Ag3 Au1 Hg2 O8 (#2), uniaxial [100] strain of -2% | DFT-PBEsol | electron effective mass 1.18 electron masses
1T-niobium ditelluride, uniaxial [11-20] strain of -1.6% | HSE06+D3(BJ) | calculated band gap 0.0 eV; vs experiment: unstrained NbTe2 (C2/m): band gap = 0 eV (a metal, no gap)
CaHF (calcium hydride fluoride) (#129) | PET-OMat-S (machine-learned potential) | volume 14 Å³ per atom
Nb1 O8 Ti2 V1 (#10), biaxially strained by +0.5% in the (001) plane | DFT (r2SCAN) | longest distance from V to its first shell of neighbours 2.006 Å | strain normal to the (001) plane -0.489 %
Cu5 Sr1 Te6 (#12) | DFT (r2SCAN) | mean distance from the Cu site to its 6 nearest neighbours 2.913 Å
Mn2Ga5 (P4/mbm), at 12 GPa | revTPSS | magnetic moment 0.6 μB per atom; vs experiment: Mn2Ga5 (P4/mbm) at ambient pressure: saturation moment per atom = 0.3871 μB (magnetisation measurement)
Cr1 Ir6 Zr1 (#123) | r²SCAN+SOC | density of states within about 0.2 eV of the Fermi level 0.747 states/eV per atom | largest spin moment on one atom 2.407 μB | largest orbital moment on one atom, in size 0.054 μB
C4H12Br4FeAs (F-43m) | HSE06+D3 | volume 16 Å³ per atom